Within rev-vdW-DF2, Mo2Se3Te3Ti (space group #156) (same cell size and shape as Zr2TiSe3Te3) (remark: doubtful) is found to have an extinction coefficient at 589 nm of 1.723. Mo2Co5Ru (space group Amm2) was studied in r2SCAN, where its density of states within about 0.2 eV of the Fermi level equals 0.877 states/eV per atom. Within PBEsol, CPbY3 (space group #221) (biaxial ε_∥ = -0.8%, (110) plane) is found to have a density of states within about 0.2 eV of the Fermi level of 0.439 states/eV per atom, an energy relative to the unstrained cell of 1.804 meV/atom and a mean in-plane stress, positive in tension of -1.545 GPa. Al3GaP7Sc3 (space group #160) was studied in PET-MAD-S 1.6 (machine-learned potential), where its energy of formation equals -0.8 eV per atom. L1₁-ordered CuPt (biaxial ε_∥ = -0.8%, (10-10) plane) was studied in PET-OMAD-S (machine-learned potential), where its volume equals 13 Å³ per atom. Within HSEsol, AsErNi (space group #216) (remark: doubtful) is found to have a calculated band gap of 0.6 eV. Within r2SCAN, GeO2 (space group #205) is found to have a density of 6.720 g/cm³, a mean distance to the nearest neighbour of 1.918 Å, a lattice constant a of 4.694 Å and a mean distance from the Ge site to its 6 nearest neighbours of 1.918 Å. Measurements on GeO2 (rutile, P42/mnm) find a density of 6.286 g/cm³ (293 K, X-ray). Within vdW-DF3-opt1, LaPbRuSi (space group #11) is found to have a density of states within about 0.2 eV of the Fermi level of 0.429 states/eV per atom. C18H18Br2N2O2 (space group #2) (P = 2 GPa) was studied in r2SCAN+D3(BJ) (remark: doubtful), where its mean electron mass equals 3.04 electron masses. Within r2SCAN, La2Ni3Pd4 (space group #69) is found to have a density of 9.526 g/cm³, a mean distance to the nearest neighbour of 2.683 Å, a lattice constant a of 5.078 Å, a lattice constant b of 9.030 Å, a lattice constant c of 13.37 Å and a mean distance from the Ni site to its 8 nearest neighbours of 2.604 Å. Within CHGNet 0.3.0 (machine-learned potential), CoF6Ga (space group #148) (remark: without LO-TO splitting) is found to have a top optical phonon of 509 cm⁻¹. thortveitite-type Ge2O7Sc2 (space group #12) (P = 3 GPa) was studied in LDA, where its calculated smallest direct gap equals 4.565 eV. Within PET-MAD-S 1.6 (machine-learned potential), MgPt9Zr2 (space group #123) (biaxial ε_∥ = +1%, (110) plane) is found to have a volume of 16 Å³ per atom. GeWZr (space group #129) was studied in PBEsol, where its density of states within about 0.2 eV of the Fermi level equals 0.641 states/eV per atom. Within DD-r2SCANH, O16SeSr2TeV4 (space group #12) (P = 6 GPa) is found to have a calculated smallest direct gap of 2.423 eV. Within LDA, Al3Co2Ni (space group #123) is found to have a density of states within about 0.2 eV of the Fermi level of 0.593 states/eV per atom. Cd5Pb3S7Te (space group #8) was studied in GW (G0W0 from r2SCAN), where its calculated band gap equals 2.7 eV. Within HISS, C3H3BrN2O3 (space group #11) (biaxial ε_∥ = +0.5%, (001) plane) is found to have a calculated band gap of 4.7 eV. Co4P4SSe3 (space group #146) was studied in SCAN, where its hole mass (harmonic mean over directions) equals 0.399 m_e. Within HSE06, Hg2ZnSb2 (space group P3m1) (-1% biaxial strain in the (0001) plane) is found to have a calculated band gap of 0.0 eV. Within r2SCAN, AsSc3Se5Y3 (space group #8) (same cell size and shape as Y3Sc3AsS5) is found to have a density of states within about 0.4 eV of the Fermi level of 0.424 states/eV per atom. AsClS (space group #2) was studied in rVV10, where its hole mass (harmonic mean over directions) equals 0.881 m_e, its shear modulus (Hill average) equals 9.50 GPa, its Young's modulus (Hill average) equals 23.87 GPa and its Poisson's ratio (Hill average) equals 0.257. Within PBEsol, MgNa2Se4Sn (space group #82) is found to have a mean electron mass of 0.24 electron masses. Ni2Te6V (space group #12) (P = 1.5 GPa) was studied in rVV10, where its density of states within about 0.2 eV of the Fermi level equals 0.611 states/eV per atom, its spin polarisation near the Fermi level equals 24.63 % and its largest spin moment on one atom equals 1.633 μB. Within r2SCAN+D3(BJ), C16H11ClO (space group P1) (+2.25% uniaxial strain along [010]) is found to have a longest distance from O to its first shell of neighbours of 1.226 Å and a mean transverse strain of -0.966 %. Within HSE06+D3(BJ), Sc2S2Se (space group R-3m) is found to have a calculated band gap of 2.5 eV. B20 FeSi (biaxial ε_∥ = -4.5%, (110) plane) was studied in PET-MAD-S 1.6 (machine-learned potential), where its energy relative to the unstrained cell equals 65.39 meV/atom and its mean in-plane stress, positive in tension equals -23.00 GPa. Ti2SiSbTe2 (space group P-4m2) was studied in HSE06+D3(BJ), where its elastic constant C33 equals 209.8 GPa, its elastic constant C44 equals 74.78 GPa and its Poisson's ratio (Hill average) equals 0.255. CuFe3Ni7Pt (space group #47) was studied in vdW-DF2, where its net moment equals 1.1 μB per atom. Within HSE03, MoRu8 (space group #139) is found to have a calculated band gap of 0.0 eV. Within HSE06, InSb (space group #53) (+3% strain applied along the [001] axis) is found to have a volume of 28 Å³ per atom. When unstrained InSb (F-43m) is measured, the volume is 34.12 Å³/atom (diffraction). Within r2SCAN, GeMoSi2Ti4 (space group #44) is found to have a density of states within about 0.4 eV of the Fermi level of 0.615 states/eV per atom.